| Crystal | Space group | Case | experiment | Functional | Result |
|---|---|---|---|---|---|
| hcp Co | - | - | ordered moment = 1.71 μB (powder, for Co) | WC | electronic density of states near the Fermi level (within about 0.2 eV) 0.893 states/eV per atom; mean Fermi velocity ⟨v_F⟩ 3.581 10⁵ m/s; spin polarization P close to the Fermi level -63.95 %; largest on-site spin moment 1.683 μB |
| rhombohedral magnesium zinc oxide MgZnO2 | R3m, no. 160 | under biaxial strain of -2.25% in the (10-10) plane | MgZnO2 (alloy, P63mc): band gap = 4.5 eV (film) | HSE06@PBE | calculated lowest direct band-gap energy E_dir 3.461 eV |
| CaCu5-type LaCu5 | - | - | - | rSCAN | volume per atom 15.6 Å^3/atom |
| tetragonal Ga2AlPAs2 | I-4m2, no. 119 | under biaxial strain of -2.4% in the (100) plane | - | r²SCAN+D3(BJ) | hole effective mass (harmonic mean over directions) 0.231 mₑ; strain energy per atom 14.35 meV atom⁻¹; mean in-plane normal stress in the tension-positive convention -4.432 GPa |
| rhombohedral GeSi4 | R3m, no. 160 | +2% strain along [0001], no Poisson relaxation | - | PW91 | calculated lowest direct band-gap energy E_dir 1.271 eV |
| monoclinic tungsten vanadium oxide WVO4 | P2_1/c, no. 14 | under biaxial strain of -0.8% in the (010) plane | - | DFT (PBE) | electronic density of states near the Fermi level (within about 0.4 eV) 0.562 states/eV per atom; spin polarization P close to the Fermi level 24.09 %; largest on-site spin moment 1.765 μB; strain energy per atom 1.105 meV atom⁻¹; mean in-plane normal stress in the tension-positive convention -1.474 GPa |
| triclinic Cu2ZnSnS3Se | P1, no. 1 | - | - | PBE0 | calculated E_gap 1.88 eV |
| Cd3SeTe2 | I-4m2 | - | - | DFT (PBEsol) | elastic stiffness c33 54.43 GPa; elastic stiffness c44 20.30 GPa; Poisson's ratio (Hill) 0.354; longitudinal acoustic velocity (polycrystalline average) 3.328 km/s; speed of sound (shear waves, polycrystal) 1.581 km/s; elastic-constant Debye temperature T_D 166.5 K |